Calculated properties

Crystal & Space group & Case & Functional & Remark & Result & experiment \\
\hline
rutile GeO2 & P42/mnm & -3% biaxial strain in the (001) plane & GW (G0W0 from PBE) & - & calculated lowest direct band-gap energy E_dir 3.472 eV & unstrained GeO2 (rutile, P42/mnm): band gap 4.68 eV \\
HfSiO4 & Pmc2_1, orthorhombic & - & LAK & - & calculated lowest direct band-gap energy E_dir 4.830 eV & - \\
SnWO5 & I4mm & - & PBE & doubtful & hole effective mass (harmonic mean over directions) 1.552 m₀ & - \\
Ru & Fm-3m, cubic & - & PBE & - & mean atomic volume 13.8 Å³ per atom & Ru (P63/mmc): volume 13.55 Å³/atom (diffraction) \\
MnCoPd3Pt3 & Pmm2, orthorhombic & - & PW91 & - & DOS near E_F (about ±0.2 eV) 1.117 states/eV per atom; spin polarization near E_F -31.94 %; maximum local spin moment 3.886 μB & - \\
CdI2-type CoO2 & - & - & LDA+U & - & calculated VBM–CBM gap 0.63 eV & - \\
Pt2Ni2GeSi3 & Pm, monoclinic & - & LAK & - & calculated VBM–CBM gap 0.00 eV & - \\
La2Zn3Sb4 & P-43m, cubic & at 1 GPa & PBEsol & - & mean atomic volume 34.6 Å³ per atom & - \\
FeCu4 & R-3m, rhombohedral & - & r2SCAN & doubtful: it includes the strain energy of another functional's geometry & E_f 0.08 eV atom⁻¹ & - \\
SrPbHf2O6 & I-42m, tetragonal & - & AM05 & doubtful: it includes the strain energy of another functional's geometry & E_f -3.12 eV atom⁻¹ & - \\
PdNiAg2 & Pmmm, orthorhombic & spins alternating (001) planes & PBE & - & total magnetic moment per atom 0.00 μ_B/atom & - \\
BaTi2HfO6 & R32, rhombohedral & - & r2SCAN & - & total magnetic moment per atom 0.19 μ_B/atom & - \\
ordered GaSe0.25S0.75 & P3m1, trigonal & +1.6% biaxial strain in the (0001) plane & GW (G0W0 from PBEsol) & - & calculated lowest direct band-gap energy E_dir 1.873 eV & - \\
Fe3Cu3Se4 & Cm, monoclinic & - & revTPSS & - & total magnetic moment per atom 0.72 μ_B/atom & - \\
Ge4SSeTe2 & Pm & -3% biaxial strain in the (001) plane, other dimensions held & rev-vdW-DF2 & - & average nearest-neighbor distance ⟨d_NN⟩ 2.565 Å; d_min(Te–first shell) 2.743 Å; maximum distance from Te to its first-shell neighbors 2.875 Å & - \\
BaTi2O5 & C2 & -2.4% biaxial strain in the (100) plane & PBE0 & - & calculated VBM–CBM gap 4.21 eV & unstrained BaTi2O5 (C2): band gap 3.4 eV (single crystal, optical absorption edge) \\
Zn2Cd2SeTe3 & R3m, rhombohedral & - & rev-vdW-DF2 & - & mean atomic volume 31.1 Å³ per atom & - \\
wurtzite AlSb & P6_3mc, hexagonal & +2.25% biaxial strain in the (0001) plane, other dimensions held & optB88-vdW & - & hole effective mass (harmonic mean over directions) 0.182 m₀; energy relative to the unstrained structure 11.17 meV per atom; average in-plane normal stress (+ tensile, − compressive) 2.510 GPa & unstrained AlSb (zincblende, F-43m): hole mass 0.4 m_e (300 K) \\
ordered Hf0.25Ti0.75Si & Pm, monoclinic & -0.5% biaxial strain in the (001) plane & PBEsol & - & maximum distance from Ti to its first-shell neighbors 2.818 Å; out-of-plane strain normal to (001) 0.444 % & - \\
SnGe2SiO8 & P3, trigonal & at 10 GPa & PBE & - & CBM effective mass 0.50 m₀ & - \\
Cd5HgTe6 & C2/m & - & r2SCAN & - & unit cell dimension a 22.42 Å; length of lattice vector b 4.308 Å; c lattice constant 7.729 Å; crystallographic density D_x 7.162 g/cc; average nearest-neighbor distance ⟨d_NN⟩ 2.860 Å; ∠(a, c) of the conventional cell 108.3 deg & - \\
ordered Ta0.25Nb0.75N & C2, monoclinic & - & PBEsol & - & crystallographic density D_x 10.04 g/cc; average nearest-neighbor distance ⟨d_NN⟩ 2.203 Å; unit cell dimension a 4.082 Å; length of lattice vector b 10.23 Å; c lattice constant 4.082 Å; ∠(a, c) of the conventional cell 90.03 deg & - \\
double perovskite LiSr2ReO6 & Fm-3m, cubic & +1% uniaxial strain along [111] & PET-MAD-S 1.6 (machine-learned potential) & - & energy relative to the unstrained structure 0.650 meV per atom; applied uniaxial stress (σ > 0 for tension) 1.780 GPa & - \\
ordered PdGe0.25Si0.75 & Pm, monoclinic & -1% biaxial strain in the (010) plane & PBE & - & calculated VBM–CBM gap 0.00 eV & - \\
rhombohedral BaTiO3 & R3m & +1.6% biaxial strain in the (10-10) plane & RPBE & - & calculated lowest direct band-gap energy E_dir 3.342 eV & unstrained BaTiO3 (tetragonal, P4mm): smallest direct gap 3.05 eV (single crystal, 298 K, from k^2 extrapolation, optical absorption edge) \\
marcasite-type RuSb2 & - & -1.2% biaxial strain in the (001) plane & PBE & - & mean atomic volume 21.4 Å³ per atom & unstrained RuSb2 (Pnnm): volume 21.05 Å³/atom (diffraction) \\
SiC3 & P-4m2 & - & LDA & - & static ε_r 8.7 & - \\
NbSe2 & - & free-standing 2D crystal, +2.4% biaxial strain in its plane & MACE-MPA-0 (machine-learned potential) & - & lowest zone-center optical phonon frequency (negative if imaginary) 108.3 cm⁻¹ & - \\
SrMnSO2 & P4/mmm, tetragonal & - & LDA & - & mean atomic volume 13.3 Å³ per atom & - \\
MgSn2O3 & - & free-standing 2D crystal & r2SCAN & - & valence band maximum below the vacuum level 5.16 eV & - \\
In2Al5As5Sb2 & R3m, rhombohedral & - & LDA & - & calculated VBM–CBM gap 0.00 eV & - \\
Si2CO6 & C222, orthorhombic & - & PBE & without LO-TO splitting & maximum zone-center phonon frequency (no LO-TO splitting) 1238 cm⁻¹ & - \\